In experiments on GdCu (Pm-3m), the volume is 21.47 Å³/atom (diffraction). With DFT (r2SCAN), we obtain for GdCu [Pnma] a mean atomic volume of 22.1 A^3/atom. With DFT (PBE), we obtain for a surface of HO–Si(O)(O)–Si–NH2 dimers at a strain of +1% an E_strain + E_steric of 0.48 eV per dimer. Calculations on Ga2PtRh [Fm-3m, No. 225] with DFT (r2SCAN) yield a magnetization M of 0.00 μB/atom. With DFT (r2SCAN), we obtain for GeKRh [Pnma, No. 62] a heat of formation of -0.21 eV/atom. With DFT (PBEsol), we obtain for P2Rh2Th [P4/nmm, No. 129] a mean atomic volume of 16.3 A^3/atom. Calculations on zircon-type ScVO4 [I41/amd] with r2SCAN+rVV10 yield a magnetization M of 0.00 μB/atom. With r2SCAN+rVV10, we obtain for FInO [Pbcm, No. 57] a heat of formation of -2.32 eV/atom. With our DFT code (PBEsol), we obtain for SiC: 4H-SiC with 2 C and 1 O added, and 1 Si removed, in charge state −1, structure 275f29 an E − E_initial of -13.81 eV. With r2SCAN+rVV10, we obtain for the (102) surface of CsBaAs [P4/nmm] a surface formation energy of 0.37 J/m2. Experiment gives RuZr (Pm-3m) a volume of 17.16 Å³/atom (diffraction). Calculations on CsCl-type RuZr with DFT (PBE) yield a mean atomic volume of 17.5 A^3/atom. Calculations on CaLi6N4Th [P2/m, No. 10] with DFT (r2SCAN) yield a magnetization M of 0.00 μB/atom. Calculations on La3Fe2H13 [R3m] with DFT (r2SCAN) yield a density of 4.58 g cm⁻³, an energy relative to competing phases of -2 meV per atom and a cohesive energy of 3.34 eV/atom. With DFT (r2SCAN), we obtain for H36Mg15Os6Sb2 [Imm2, No. 44] a density of 5.08 g cm⁻³, an energy relative to competing phases of 1 meV per atom and a cohesive energy of 3.18 eV/atom. Calculations on the (10-10) surface of Cd3I2 [P-3m1, No. 164] with r2SCAN+rVV10 yield a surface formation energy of 0.12 J/m2. With DFT (r2SCAN), we obtain for ThTc2B2 [Fddd] a calculated E_gap of 0.00 eV. With hybrid DFT (HSE06), we obtain for Cs3Cu3Nb2Te8 [C2/c] a calculated E_gap of 1.71 eV. With DFT (r2SCAN), we obtain for NbIrPt [Imm2] a mean atomic volume of 15.6 A^3/atom. In experiments on NbRh (P4/mmm), the volume is 15.38 Å³/atom (diffraction). Calculations on NbRh [Pmma, No. 51] with DFT (PBE) yield a mean atomic volume of 15.9 A^3/atom. With PBEsol rigid separation, we obtain for the high-k/metal gate stack of TaC over 2.1 nm HfO2 over 0.5 nm SiO2 with 3 N incorporated in the oxygen plane and 3 Ru in the contact plane an interfacial work of separation of 6.09 J/m2. Calculations on CuScSn [P63mc, No. 186] with DFT (r2SCAN) yield a bulk modulus B of 93 GPa. With r2SCAN+rVV10, we obtain for the (10-10) surface of I3Mg2 [P-31m, No. 162] a surface formation energy of 0.08 J/m2. With r2SCAN+D4, we obtain for CuScTe2 [I-42d] a density of 5.03 g cm⁻³ and an energy relative to competing phases of 202 meV per atom. Calculations on a 7-micrometer layer of the 2H polytype of GaN with 1 × 10¹⁶ dopant atoms/cm³ with Quantum ESPRESSO (PBE) yield a breakdown voltage of 798 V, a log10 tunneling leakage at breakdown of -1.85 A/cm², an electric field F at αe = 10⁴ cm⁻¹ of 2.23 MV/cm and a hole ionisation threshold energy of 2.93 eV. Calculations on AlGeSe [R-3m, No. 166] with r2SCAN+D4 yield a mean atomic volume of 24.3 A^3/atom. Calculations on Hf2Mg [P-3m1, No. 164] with r2SCAN+rVV10 yield a density of 9.45 g cm⁻³, an energy relative to competing phases of 40 meV per atom, a cohesive energy of 5.02 eV/atom and an electronic density of states at the Fermi level N(EF) of 0.66 per eV per atom. With the study of a defect (r2SCAN+rVV10, against HSE06's band edges), we obtain for H at an interstitial site in cubic Cl6Cs2NaSb a mid-gap defect formation energy in the most favourable chemical-potential limit of 2.09 eV and a formation energy of H_i⁺ at the VBM of 0.15 eV. With r2SCAN+rVV10, we obtain for the (10-10) surface of Po2Ra3S3Sc [P63/mcm, No. 193] a work function of 1.82 eV. With DFT (PBE), we obtain for CsBa4Pt4Au [Cm] a mean atomic volume of 33.0 A^3/atom. With DFT (r2SCAN), we obtain for Th3RhIr2Sn3 [P-62m] a density of 12.53 g cm⁻³, an energy relative to competing phases of -7 meV per atom, a cohesive energy of 6.20 eV/atom and an electronic density of states at the Fermi level N(EF) of 0.26 per eV per atom. Calculations on full-Heusler BiPd2Y with DFT (r2SCAN) yield a magnetization M of 0.00 μB/atom. Calculations on AgPdPt [Imm2, No. 44] with DFT (r2SCAN) yield a heat of formation of 0.00 eV/atom. Calculations on BCl4K [I-42m, No. 121] with evGW0 from r2SCAN yield a smallest direct gap from eigenvalue self-consistent GW0 of 9.87 eV.